Computed values

crystal & space group & system & lab value & theory & result \\
\hline
Sn₂Zn₃O₅ & Imm2 & - & - & r²SCAN & V/N 15.5 Å³/atom \\
InGaN₂ & P3m1 & P3m1 configuration, 50% heteroatomic pairs & In0.5Ga0.5N (alloy, wurtzite, P63mc): band gap = 1.75 eV (film, 295 K, optical absorption) & HSE06@PBE & calculated band gap 1.48 eV \\